Relaxed structures from a DFT study of interstitial Pd in BeO (P63mc)

They can include metastable forms and reference structures, such as a clean host or a free molecule. Learned potentials proposed many of the starting structures, and made any amorphous part.

A periodic cell (Be112O112Pd), relaxed in r2SCAN:
225
Lattice="-1.3454 11.6517 -4.3705 -9.4179 6.991 4.3705 9.4179 -2.3303 8.741" pbc="T T T"
O -1.293 8.557 -2.73
O -2.654 10.919 -2.729
O 0.008 10.878 -2.71
O -4.034 13.191 -2.717
Be -1.324 10.111 -2.184
Be -2.675 12.451 -2.183
O -0.007 3.111 -0.538
O -1.352 5.436 -0.539
O -2.531 7.787 -0.511
O 0.053 7.772 -0.538
O -1.314 10.116 -0.527
O 1.357 10.101 -0.538
O -3.936 10.227 -0.503
O -5.386 12.427 -0.532
O -2.666 12.474 -0.531
O -6.727 14.753 -0.53
Be -0.009 1.562 0.008
Be -1.352 3.884 -0.005
Be -2.697 6.219 0.011
Be -0.005 6.22 -0.011
Be -1.24 8.561 0.017
Be 1.372 8.55 -0.008
Be -5.379 10.872 0.018
Be 0.019 10.881 -0.003
Be -2.623 10.959 0.023
Be -6.73 13.203 0.001
Be -4.037 13.206 0.003
Be -8.07 15.525 0.013
Be -5.381 15.523 0.017
Be -9.427 17.86 0.017
Be -3.693 8.733 0.109
O -1.352 3.882 1.648
O 1.328 3.887 1.635
O -0.014 6.221 1.635
O 1.349 8.549 1.64
O 4.037 8.553 1.632
O 0.002 10.869 1.648
O 2.687 10.871 1.647
O 0.002 1.571 1.653
O -4.02 3.833 1.657
O -2.699 6.205 1.659
O 2.691 6.213 1.662
O -1.321 8.55 1.664
O -3.973 8.58 1.662
O -8.109 10.92 1.66
O -5.391 10.878 1.667
O -2.671 10.894 1.671
O -9.431 13.217 1.652
O -6.73 13.207 1.654
O -4.039 13.202 1.655
O -1.346 13.209 1.653
O -8.054 15.531 1.657
O -5.379 15.526 1.663
O -5.365 5.997 1.809
O -6.907 8.67 1.814
Be -5.451 7.725 1.892
Be 2.664 3.087 2.132
Be 1.313 5.429 2.142
Be 2.692 7.794 2.147
Be 1.348 0.78 2.172
Be -2.689 3.086 2.188
Be -0.011 3.113 2.179
Be -4.014 5.371 2.246
Be -1.357 5.435 2.178
Be 4.031 5.436 2.157
Be -2.678 7.754 2.21
Be 0.007 7.769 2.186
Be -4.041 10.115 2.211
Be -1.338 10.098 2.195
Be 1.343 10.101 2.182
Be 4.029 10.105 2.18
Be -6.772 10.155 2.246
Be -8.089 12.448 2.186
Be -5.385 12.43 2.185
Be -2.69 12.438 2.194
Be -0.012 12.412 2.183
Be -9.392 14.766 2.183
Be -6.719 14.756 2.188
Be -4.038 14.754 2.187
Be -8.062 17.091 2.177
O 1.342 0.775 3.829
O 4.034 0.775 3.827
O -2.692 3.098 3.841
O -0.009 3.115 3.83
O 2.647 3.07 3.77
O -1.36 5.431 3.83
O 1.29 5.427 3.774
O -5.393 7.758 3.816
O -2.69 7.756 3.842
O -0.002 7.766 3.836
O 2.677 7.81 3.786
O 5.385 7.803 3.788
O -4.045 10.104 3.846
O -1.352 10.087 3.838
O 1.335 10.1 3.835
O 4.032 10.1 3.833
O -8.076 12.44 3.839
O -5.384 12.434 3.843
O -2.698 12.43 3.842
O -0.023 12.399 3.831
O -6.712 14.756 3.839
O -4.035 14.753 3.838
O -6.757 5.414 3.875
O -4.016 5.41 3.88
O 4.018 5.428 3.918
O -8.109 7.753 3.873
O -6.734 10.136 3.881
Be 4.031 3.684 4.22
Be 2.52 6.309 4.229
Be 1.321 3.876 4.343
Be -5.386 6.223 4.338
Be 5.497 6.284 4.274
Be -6.719 8.53 4.328
Be -4.069 8.52 4.333
Be 4.037 -0.778 4.364
Be 2.675 1.522 4.356
Be 5.389 1.526 4.365
Be 0.01 1.573 4.371
Be -1.357 3.881 4.37
Be -2.699 6.206 4.382
Be -0.044 6.213 4.362
Be -1.358 8.539 4.373
Be 1.327 8.566 4.373
Be 4.037 8.557 4.356
Be 6.743 8.57 4.361
Be -8.087 10.884 4.368
Be -5.385 10.882 4.377
Be -2.692 10.869 4.362
Be -0.014 10.862 4.372
Be 2.686 10.868 4.372
Be 5.379 10.875 4.371
Be -6.729 13.208 4.364
Be -4.039 13.206 4.366
Be -1.347 13.206 4.364
Be 1.317 13.155 4.369
Be -5.375 15.54 4.357
Be 3.814 5.296 5.539
O 3.976 3.742 5.829
O 2.541 6.227 5.834
O 5.577 6.331 5.849
O 6.708 -0.775 6.018
O 2.67 1.519 6.005
O 5.375 1.554 6.018
O -1.354 3.88 6.021
O 1.332 3.879 5.999
O 6.712 3.897 6.008
O -5.383 6.213 6.016
O -2.703 6.212 6.025
O -0.044 6.213 6.007
O -6.729 8.537 6.001
O -4.041 8.535 6
O -1.355 8.54 6.021
O 1.341 8.538 6.022
O 4.04 8.531 6.011
O -5.381 10.882 6.04
O -2.686 10.869 6.004
O -0.009 10.857 6.02
O 2.687 10.856 6.022
O -4.047 13.201 6.033
O -1.345 13.204 6.01
O 1.323 13.155 6.024
O -2.691 15.538 6.008
Be 2.656 3.061 6.539
Be -4.047 5.437 6.546
Be 1.286 5.431 6.542
Be 6.791 5.45 6.535
Be -5.386 7.762 6.532
Be -2.702 7.762 6.547
Be 5.428 7.827 6.537
Be -4.017 10.075 6.51
Be -2.675 12.418 6.525
Be -4.034 14.78 6.524
Be -1.341 14.761 6.546
Be 4.03 0.77 6.552
Be 6.715 0.779 6.555
Be -0.01 3.106 6.556
Be 5.355 3.126 6.555
Be 8.061 3.109 6.553
Be -1.373 5.434 6.554
Be 2.694 7.739 6.561
Be -0.013 7.765 6.556
Be -1.347 10.087 6.552
Be 1.341 10.089 6.558
Be 4.032 10.091 6.559
Be -0.008 12.406 6.555
Be 2.688 12.411 6.558
Pd 4.423 5.717 7.405
O 8.064 -1.544 8.203
O 4.03 0.759 8.206
O 6.725 0.77 8.204
O 2.649 3.019 8.182
O -0.007 3.104 8.202
O 5.362 3.091 8.22
O -4.046 5.436 8.2
O -1.382 5.433 8.201
O 1.247 5.448 8.185
O -2.696 7.759 8.202
O -0.019 7.774 8.208
O 2.662 7.768 8.228
O -4.007 10.062 8.152
O -1.348 10.095 8.204
O 1.337 10.104 8.206
O -2.662 12.416 8.159
O 0.003 12.418 8.204
O -1.354 14.755 8.201
Be 5.384 1.532 8.748
Be -1.345 3.884 8.732
Be 1.354 3.89 8.742
Be -2.709 6.209 8.737
Be -0.06 6.217 8.74
Be -1.357 8.545 8.739
Be -2.684 10.87 8.723
Be -0.005 10.875 8.742
Be -1.318 13.207 8.732
Be 1.325 8.563 8.751
Be 3.956 3.706 8.897
Be 2.49 6.237 8.907
O 3.585 5.179 9.021
O 1.352 3.888 10.401
O -0.054 6.221 10.393
O -1.366 8.553 10.388
Be -1.368 5.444 10.923
Be -0.019 7.777 10.924
Be 2.671 3.048 10.985
Be 1.283 5.45 10.985

A periodic cell (Be112O112Pd, charge -2), relaxed in r2SCAN:
225
Lattice="-1.3454 11.6517 -4.3705 -9.4179 6.991 4.3705 9.4179 -2.3303 8.741" pbc="T T T"
O -4.052 13.136 -2.771
O -1.338 8.534 -2.727
O -2.687 10.837 -2.728
O 0.026 10.827 -2.714
Be -1.334 10.083 -2.188
Be -2.676 12.402 -2.192
O -1.336 5.431 -0.564
O -2.683 7.813 -0.588
O 0.001 7.751 -0.523
O -4.036 10.082 -0.537
O -1.317 10.074 -0.537
O 1.354 10.085 -0.525
O -5.437 12.314 -0.53
O -2.647 12.321 -0.527
O -6.821 14.766 -0.545
Be -1.177 3.825 -0.21
Be 0.017 1.566 0.011
Be -0.015 6.192 0.02
Be -2.686 6.269 -0.01
Be -4.036 8.546 -0.001
Be -1.333 8.54 0.003
Be 1.35 8.534 0.011
Be -5.409 10.815 0.005
Be -2.659 10.821 0.008
Be 0.013 10.87 0.005
Be 2.698 10.863 -0.002
Be -6.707 13.216 0.002
Be -1.362 13.211 -0.005
Be -8.116 15.536 0.003
Be -9.414 17.859 0.003
Be -5.558 15.653 0.089
Be -4.051 12.912 0.172
O -1.025 3.367 1.194
Be -2.571 3.331 1.415
Be -4.034 14.717 1.446
O -2.713 6.563 1.54
O 1.414 3.867 1.629
O -5.397 6.231 1.647
O -6.737 8.543 1.65
O -8.036 10.89 1.599
O 2.687 10.867 1.635
O -9.411 13.199 1.646
O 0.094 1.399 1.673
O -0.023 6.211 1.672
O 2.679 6.212 1.669
O 1.347 8.546 1.659
O 4.021 8.546 1.678
O -4.076 8.629 1.651
O -1.309 8.616 1.66
O -5.397 10.869 1.662
O -2.672 10.866 1.669
O 0.015 10.894 1.656
O -6.721 13.209 1.664
O -1.351 13.214 1.658
O -8.086 15.519 1.665
O -5.458 15.577 1.708
O -4.039 13.07 1.768
Be 0.089 3.001 2.119
Be 1.393 0.712 2.204
Be 2.72 3.099 2.184
Be -3.84 5.322 2.187
Be 1.324 5.416 2.192
Be 4.033 5.435 2.191
Be -5.374 7.755 2.181
Be 0.005 7.788 2.193
Be 2.69 7.766 2.194
Be -2.716 7.925 2.185
Be -6.719 10.088 2.182
Be -4.05 10.135 2.198
Be -1.323 10.128 2.2
Be 1.348 10.101 2.186
Be 4.029 10.088 2.179
Be -8.062 12.427 2.178
Be -5.403 12.414 2.247
Be -2.675 12.417 2.243
Be -0.006 12.444 2.181
Be -9.418 14.748 2.193
Be -6.729 14.752 2.223
Be -8.061 17.066 2.192
O -2.467 4.578 2.253
Be -1.477 5.684 2.294
Pd -2.665 3.001 3.569
O -9.264 10.049 3.639
O 4.044 0.775 3.844
O 0.088 3.121 3.808
O 2.724 3.106 3.834
O 5.393 3.108 3.841
O -6.739 5.438 3.84
O 1.365 5.449 3.85
O 4.039 5.436 3.841
O -8.054 7.749 3.833
O -5.385 7.797 3.841
O 0.027 7.82 3.848
O 2.692 7.767 3.846
O 5.384 7.768 3.837
O -6.692 10.094 3.832
O 1.341 10.103 3.834
O 4.022 10.089 3.822
O -8.074 12.424 3.836
O -0.02 12.431 3.833
O 1.371 0.762 3.853
O -4.093 5.526 3.887
O -2.693 7.825 3.854
O -4.029 10.121 3.853
O -1.341 10.115 3.853
O -5.403 12.422 3.88
O -2.679 12.424 3.875
O -6.738 14.747 3.863
O -1.259 5.624 3.962
O -4.035 14.755 3.975
Be 5.381 10.827 4.342
Be -8.037 10.862 4.339
Be 2.694 1.555 4.366
Be 5.384 1.554 4.369
Be 1.389 3.886 4.368
Be 4.049 3.885 4.371
Be -1.153 4.058 4.449
Be -2.703 6.24 4.413
Be 2.702 6.213 4.374
Be 5.379 6.218 4.366
Be -5.403 6.253 4.374
Be 0.06 6.296 4.427
Be -6.722 8.545 4.37
Be 4.038 8.539 4.368
Be 6.734 8.541 4.367
Be -4.038 8.563 4.378
Be -1.341 8.562 4.382
Be 1.359 8.567 4.378
Be -5.372 10.88 4.388
Be -2.687 10.886 4.389
Be -0.002 10.884 4.375
Be 2.682 10.877 4.361
Be -6.737 13.203 4.393
Be -4.042 13.243 4.371
Be -1.355 13.21 4.389
Be 1.318 13.202 4.365
Be -5.348 15.509 4.367
Be -2.724 15.513 4.364
O 6.728 -0.78 6.027
O 2.68 1.565 6.003
O 5.375 1.555 6.011
O 1.369 3.886 6.026
O 4.042 3.886 6.014
O 6.734 3.884 6.007
O -5.393 6.227 6.047
O 2.702 6.206 6.023
O 5.379 6.208 6.011
O -6.704 8.534 6.028
O -4.03 8.549 6.034
O -1.339 8.545 6.036
O 1.349 8.544 6.029
O 4.032 8.52 6.013
O 2.661 10.837 6.011
O -5.361 10.87 6.034
O -2.687 10.869 6.038
O -0.011 10.871 6.025
O -1.37 13.205 6.036
O 1.262 13.198 6.01
O -2.68 15.54 6.047
O -1.259 3.939 6.067
O -2.696 6.228 6.062
O 0.04 6.245 6.072
O -4.046 13.189 6.055
Be 4.007 0.765 6.511
Be 6.715 0.771 6.54
Be 5.386 3.121 6.544
Be 8.077 3.112 6.543
Be 6.731 5.448 6.539
Be 2.62 12.408 6.519
Be -4.037 14.759 6.538
Be 0.006 3.112 6.586
Be 2.699 3.109 6.559
Be -4.038 5.441 6.594
Be 1.361 5.433 6.568
Be 4.044 5.434 6.559
Be -1.34 5.45 6.59
Be -5.373 7.765 6.564
Be -2.689 7.77 6.569
Be 0.012 7.778 6.577
Be 2.696 7.756 6.552
Be 5.382 7.76 6.551
Be -4.028 10.097 6.565
Be -1.345 10.096 6.561
Be 1.341 10.094 6.559
Be 4.033 10.088 6.553
Be -2.707 12.429 6.563
Be -0.033 12.43 6.56
Be -1.347 14.763 6.561
O 3.958 0.746 8.113
O 8.089 -1.551 8.195
O 6.686 0.772 8.186
O 0.01 3.1 8.228
O 2.696 3.102 8.204
O 5.381 3.133 8.167
O -4.032 5.443 8.233
O -1.346 5.445 8.224
O 1.353 5.416 8.209
O 4.038 5.435 8.205
O 2.677 7.726 8.197
O -2.688 7.773 8.217
O 0.002 7.771 8.218
O -1.345 10.096 8.209
O 1.338 10.101 8.202
O -2.697 12.428 8.212
O -0.033 12.422 8.21
O -1.344 14.753 8.213
Be 5.246 1.571 8.626
Be -2.688 6.208 8.749
Be 0.004 6.194 8.726
Be 2.687 6.191 8.747
Be -1.344 8.545 8.741
Be 1.362 8.552 8.719
Be -2.685 10.878 8.739
Be 0.002 10.873 8.74
Be -1.354 13.204 8.743
Be 1.348 3.87 8.754
Be 4.047 3.883 8.772
O 5.094 1.486 10.154
O 0.012 6.188 10.35
O 1.342 3.878 10.396
O -1.343 8.538 10.383
Be 0.061 7.742 10.822
Be 2.711 3.106 10.918
Be -1.33 5.432 10.918
Be 1.352 5.424 10.927

A periodic cell (Be112O112Pd, charge -3, net moment 1 μB), relaxed in r2SCAN:
225
Lattice="-1.3454 11.6517 -4.3705 -9.4179 6.991 4.3705 9.4179 -2.3303 8.741" pbc="T T T"
O -1.356 8.548 -2.731
O -2.688 10.878 -2.724
O 0.004 10.858 -2.723
Be -1.353 10.105 -2.189
Be -2.689 12.521 -2.136
O 0.104 3.045 -0.701
O -1.33 5.472 -0.614
O -2.69 7.811 -0.591
O -5.421 12.326 -0.552
O 0.003 7.759 -0.537
O -4.038 10.076 -0.538
O -1.309 10.059 -0.541
O 1.351 10.087 -0.536
O -2.611 12.269 -0.493
O -6.887 14.763 -0.538
Be -1.191 3.913 -0.194
Be 0.03 1.545 -0.04
Be 0.001 6.205 0.019
Be -2.686 6.261 -0.016
Be -4.038 8.537 -0.003
Be -1.334 8.529 0.001
Be 1.343 8.535 0.01
Be -5.402 10.825 -0.007
Be -2.649 10.789 0.016
Be 0.01 10.872 -0.004
Be 2.694 10.864 -0.012
Be -6.697 13.225 -0.003
Be -8.16 15.539 0.001
Be -9.429 17.863 -0.007
Be -5.633 15.666 0.128
Be -3.996 12.917 0.167
O -0.79 3.855 1.278
Be -4.065 14.712 1.447
O -2.644 6.48 1.527
O 0.079 1.499 1.614
O 0.044 6.239 1.641
O -5.458 6.291 1.645
O -6.747 8.561 1.638
O -4.058 8.595 1.646
O -1.305 8.599 1.65
O -8.052 10.886 1.603
O 0.012 10.889 1.649
O 2.683 10.865 1.617
O -9.41 13.207 1.629
Be -2.097 3.091 1.674
O 1.517 3.879 1.653
O 2.706 6.22 1.662
O 4.021 8.549 1.659
O 1.351 8.554 1.653
O -2.67 10.842 1.675
O -5.397 10.858 1.653
O -6.725 13.203 1.662
O -1.343 13.2 1.667
O -8.114 15.531 1.661
O -5.506 15.592 1.749
O -4.032 13.049 1.774
O -2.703 4.397 2.112
Be -1.497 5.374 2.14
Be 1.374 0.75 2.182
Be 0.147 3.061 2.181
Be 2.769 3.1 2.193
Be -3.99 5.216 2.152
Be 1.353 5.429 2.178
Be 4.041 5.434 2.185
Be -5.384 7.772 2.177
Be -2.686 7.844 2.169
Be 0 7.754 2.177
Be 2.692 7.771 2.18
Be -6.728 10.093 2.177
Be -4.041 10.107 2.19
Be -1.322 10.104 2.195
Be 1.345 10.098 2.178
Be 4.022 10.091 2.154
Be -8.068 12.425 2.175
Be -5.398 12.405 2.237
Be -2.671 12.4 2.242
Be 0.003 12.437 2.186
Be -9.435 14.757 2.189
Be -6.755 14.752 2.23
Be -8.077 17.08 2.185
Pd -2.737 3.019 3.639
O 1.374 0.762 3.832
O 4.051 0.773 3.835
O 2.772 3.102 3.842
O 5.406 3.099 3.833
O -6.766 5.442 3.839
O 1.384 5.448 3.844
O 4.045 5.436 3.838
O -8.055 7.751 3.815
O -5.394 7.805 3.837
O -2.689 7.786 3.837
O 0.018 7.789 3.837
O 2.693 7.77 3.835
O 5.379 7.775 3.827
O -6.703 10.095 3.826
O -4.028 10.102 3.844
O -1.34 10.094 3.846
O 1.334 10.09 3.827
O 4.012 10.09 3.786
O -8.073 12.411 3.828
O -0.018 12.418 3.83
O 0.192 3.114 3.855
O -4.133 5.521 3.868
O -1.272 5.508 3.855
O -5.403 12.411 3.873
O -2.679 12.407 3.874
O -6.749 14.74 3.865
O -4.041 14.748 3.961
Be -2.703 6.173 4.342
Be 2.678 10.881 4.345
Be -5.353 15.507 4.347
Be -2.728 15.507 4.345
Be 5.393 1.547 4.364
Be -0.011 1.561 4.374
Be 2.701 1.553 4.362
Be 1.447 3.893 4.387
Be 4.074 3.884 4.375
Be -1.123 3.962 4.421
Be 0.028 6.242 4.362
Be 2.704 6.22 4.366
Be 5.374 6.227 4.362
Be -5.421 6.259 4.36
Be -4.03 8.539 4.363
Be -1.344 8.533 4.362
Be -6.722 8.553 4.364
Be 1.348 8.55 4.364
Be 4.037 8.55 4.355
Be 6.722 8.56 4.375
Be -8.048 10.858 4.371
Be -5.37 10.87 4.382
Be -2.685 10.868 4.381
Be -0.005 10.874 4.37
Be -6.735 13.194 4.39
Be -4.042 13.235 4.357
Be -1.355 13.199 4.383
Be 1.342 13.193 4.396
O 5.373 10.811 5.855
O 6.729 -0.772 6.016
O 2.688 1.562 5.999
O 5.388 1.554 6.004
O 1.391 3.886 6.04
O 4.054 3.889 6.015
O 6.733 3.895 5.989
O -5.406 6.233 6.038
O -2.693 6.202 6.026
O 0.024 6.224 6.031
O 2.704 6.215 6.015
O 5.375 6.224 6.005
O -6.699 8.538 6.022
O -4.024 8.535 6.022
O -1.342 8.529 6.019
O 1.345 8.539 6.017
O 4.033 8.541 6
O -5.324 10.865 6.028
O -2.683 10.858 6.031
O -0.027 10.856 6.022
O 2.648 10.853 6.002
O -4.052 13.19 6.044
O -1.421 13.203 6.03
O 1.115 13.199 6.032
O -2.692 15.542 6.028
O -1.253 3.916 6.061
Be 4.019 0.762 6.512
Be 8.077 3.127 6.518
Be 6.721 5.455 6.537
Be -2.685 7.744 6.54
Be 0.008 7.758 6.548
Be 2.699 7.766 6.541
Be 5.39 7.785 6.548
Be 4.037 10.124 6.526
Be 2.503 12.43 6.532
Be -4.042 14.762 6.526
Be 6.728 0.783 6.55
Be 0.013 3.101 6.58
Be 2.713 3.104 6.569
Be 5.394 3.118 6.551
Be -4.047 5.446 6.586
Be -1.344 5.426 6.561
Be 1.359 5.433 6.553
Be 4.044 5.439 6.558
Be -5.374 7.763 6.555
Be -4.011 10.083 6.555
Be -1.347 10.077 6.55
Be 1.336 10.089 6.551
Be -2.729 12.424 6.555
Be -0.11 12.417 6.569
Be -1.368 14.763 6.552
O 3.976 0.722 8.093
O 8.094 -1.555 8.16
O 6.743 0.792 8.199
O 0.009 3.092 8.223
O 2.697 3.092 8.21
O 5.392 3.141 8.159
O -4.033 5.449 8.226
O -1.348 5.44 8.207
O 1.351 5.422 8.196
O 4.035 5.437 8.197
O 2.679 7.735 8.186
O -2.685 7.762 8.197
O 0.003 7.763 8.195
O -1.346 10.085 8.198
O 1.336 10.092 8.195
O -2.713 12.425 8.206
O -0.077 12.415 8.216
O -1.361 14.758 8.207
Be 6.714 -0.802 8.645
Be 5.272 1.579 8.714
Be 1.345 3.867 8.744
Be -2.687 6.206 8.737
Be 0.001 6.192 8.712
Be 2.689 6.196 8.736
Be -1.344 8.535 8.724
Be 1.357 8.547 8.713
Be -2.684 10.874 8.729
Be 0 10.869 8.73
Be -1.381 13.209 8.743
Be 4.046 3.873 8.78
O 4.735 1.668 10.118
O 0.006 6.196 10.337
O 1.312 3.891 10.386
O -1.339 8.544 10.365
Be 0.042 7.743 10.836
Be 2.673 3.108 10.908
Be -1.333 5.431 10.896
Be 1.349 5.43 10.906

A periodic cell (Be112O112Pd, charge -1, net moment 1 μB), relaxed in r2SCAN with forces of up to 0.12 eV/Å left:
225
Lattice="-1.3454 11.6517 -4.3705 -9.4179 6.991 4.3705 9.4179 -2.3303 8.741" pbc="T T T"
O 0.013 10.877 -2.707
O -4.032 13.191 -2.708
O -1.392 8.577 -2.645
O -2.684 10.816 -2.647
Be -2.687 12.443 -2.171
Be -1.238 10.156 -2.059
O 0.017 3.114 -0.521
O -1.334 5.41 -0.512
O 0.009 7.763 -0.524
O -1.34 10.093 -0.47
O 1.344 10.096 -0.526
O -2.688 12.436 -0.524
O -5.396 12.453 -0.515
O -6.713 14.771 -0.525
O -2.615 7.689 -0.372
O -4.063 10.201 -0.372
Be 0.023 1.568 0.008
Be -1.336 3.866 0.011
Be 0.002 6.202 0.015
Be -4.042 8.537 -0.014
Be 1.351 8.543 0.007
Be 0.016 10.874 0.043
Be 2.697 10.871 0.008
Be -6.741 13.22 0.004
Be -4.042 13.213 0.008
Be -8.053 15.548 0.003
Be -2.674 6.153 0.081
Be -1.314 8.523 0.074
Be -5.426 10.919 0.075
Be -2.687 10.909 0.069
O 2.649 6.236 1.596
O 3.981 8.564 1.572
O -4.04 13.206 1.649
O -1.339 13.207 1.648
O -5.385 15.536 1.648
O 0.007 1.542 1.668
O -4.035 3.874 1.661
O -1.342 3.871 1.664
O 1.347 3.883 1.662
O -5.374 6.206 1.671
O -2.693 6.183 1.703
O -0.016 6.214 1.657
O -4.037 8.54 1.662
O -1.337 8.546 1.695
O -6.731 8.554 1.669
O 1.326 8.552 1.651
O -8.083 10.879 1.656
O -5.41 10.891 1.693
O -2.679 10.884 1.687
O 0.005 10.877 1.67
O 2.681 10.879 1.653
O -9.432 13.214 1.659
O -6.741 13.213 1.651
O -8.084 15.545 1.659
Be 3.982 5.407 2.131
Be 1.361 0.785 2.198
Be -2.689 3.101 2.191
Be 0.008 3.106 2.198
Be 2.699 3.1 2.2
Be -4.042 5.424 2.21
Be -1.343 5.425 2.212
Be 1.34 5.444 2.203
Be -5.381 7.769 2.188
Be -2.696 7.762 2.2
Be 0.002 7.763 2.21
Be 2.684 7.77 2.164
Be -6.745 10.101 2.205
Be -4.045 10.094 2.184
Be -1.336 10.099 2.212
Be 1.347 10.098 2.201
Be 4.025 10.088 2.203
Be -8.082 12.429 2.186
Be -5.393 12.441 2.198
Be -2.687 12.438 2.193
Be 0.007 12.432 2.193
Be -9.406 14.75 2.199
Be -6.733 14.762 2.179
Be -4.035 14.762 2.178
Be -8.054 17.09 2.196
O 3.627 5.201 3.639
O 5.338 8.267 3.577
O 1.336 0.748 3.846
O 4.035 0.758 3.839
O 2.649 3.018 3.842
O -2.691 3.107 3.839
O -0.009 3.098 3.841
O 5.381 3.073 3.816
O -6.714 5.448 3.841
O 1.25 5.442 3.844
O -8.058 7.774 3.843
O -5.38 7.769 3.841
O -2.695 7.765 3.846
O -0.012 7.77 3.85
O 2.666 7.783 3.817
O -6.738 10.095 3.84
O -4.043 10.086 3.813
O -1.34 10.093 3.838
O 1.329 10.107 3.849
O -8.08 12.426 3.829
O -5.392 12.432 3.824
O -2.688 12.43 3.818
O 0.004 12.426 3.829
O -6.74 14.763 3.807
O -4.038 14.767 3.808
O -4.043 5.436 3.852
O -1.368 5.433 3.851
O 3.971 10.187 3.856
Be 6.705 8.55 4.214
Pd 5.337 6.183 4.28
Be 4.032 8.563 4.347
Be -2.698 10.858 4.343
Be -4.04 13.208 4.348
Be -1.337 13.216 4.339
Be -5.398 15.54 4.338
Be 2.685 1.527 4.38
Be 5.383 1.544 4.366
Be 0.007 1.557 4.376
Be -4.032 3.886 4.375
Be -1.345 3.883 4.373
Be 1.349 3.883 4.359
Be 4.022 3.873 4.351
Be -8.06 6.222 4.352
Be -5.381 6.22 4.374
Be -2.699 6.214 4.377
Be -0.027 6.215 4.383
Be 2.674 6.203 4.352
Be -6.722 8.546 4.375
Be -4.037 8.542 4.372
Be -1.349 8.544 4.382
Be 1.341 8.546 4.371
Be -8.067 10.881 4.383
Be -5.382 10.865 4.351
Be -0.011 10.878 4.382
Be 2.663 10.907 4.383
Be 5.373 10.871 4.362
Be -6.74 13.214 4.353
Be 6.599 6.915 5.655
O -2.704 10.816 5.944
O -1.31 13.232 5.949
O -2.651 15.554 5.947
O 6.724 -0.789 6.029
O 2.692 1.548 6.029
O 5.381 1.543 6.027
O -1.344 3.885 6.016
O 1.355 3.888 6.014
O 4.044 3.884 6.037
O -5.382 6.209 6.024
O -2.693 6.209 6.022
O -0.004 6.214 6.03
O 2.696 6.219 6.038
O -6.726 8.532 6.023
O -4.039 8.521 6.019
O -1.347 8.529 6.026
O 1.338 8.547 6.028
O -5.382 10.831 5.966
O -0.011 10.877 6.032
O 2.67 10.892 6.04
O -4.043 13.204 5.953
O 1.352 13.214 6.021
O 6.742 3.848 6.067
O 4.016 8.575 6.066
Be 0.011 3.115 6.54
Be -4.038 10.088 6.533
Be -2.657 12.387 6.47
Be -4.054 14.81 6.47
Be -1.329 14.769 6.487
Be 4.033 0.775 6.563
Be 6.723 0.762 6.566
Be 2.697 3.111 6.553
Be 5.374 3.09 6.564
Be 8.082 3.068 6.57
Be -4.033 5.439 6.553
Be -1.344 5.441 6.554
Be 1.352 5.44 6.553
Be 4.062 5.451 6.566
O 5.497 6.28 6.634
Be -5.379 7.763 6.561
Be -2.692 7.761 6.562
Be -0.004 7.762 6.562
Be 2.673 7.768 6.563
Be -1.361 10.09 6.574
Be 1.331 10.1 6.566
Be 4.01 10.125 6.568
Be 0 12.434 6.555
Be 2.683 12.437 6.566
Be 6.744 5.261 6.79
Be 5.239 7.868 6.79
O -2.277 12.136 7.944
O -1.292 14.79 8.135
O 8.127 -1.487 8.217
O 4.021 0.802 8.213
O 6.726 0.782 8.219
O 0.012 3.115 8.172
O 2.689 3.105 8.206
O 5.385 3.104 8.23
O -4.04 5.441 8.191
O -1.347 5.442 8.194
O 1.343 5.436 8.205
O -2.691 7.745 8.214
O 0.014 7.74 8.211
O 2.691 7.771 8.227
O -1.302 9.993 8.226
O 1.349 10.094 8.216
O 0.084 12.441 8.214
O 3.997 5.413 8.273
Be -1.357 13.183 8.584
Be 5.375 1.549 8.748
Be 2.683 1.564 8.742
Be -1.334 3.888 8.705
Be 1.354 3.889 8.726
Be -2.694 6.202 8.744
Be 0.005 6.202 8.74
Be 1.337 8.54 8.745
Be -2.679 10.86 8.718
Be -0.01 10.868 8.731
Be 4.028 3.877 8.762
Be 2.682 6.209 8.761
Be -1.332 8.501 8.752
O 1.372 3.899 10.371
O 0.01 6.214 10.391
O -1.342 8.516 10.411
Be 2.695 3.111 10.928
Be -1.339 5.435 10.923
Be 1.35 5.439 10.928
Be 0.003 7.756 10.938
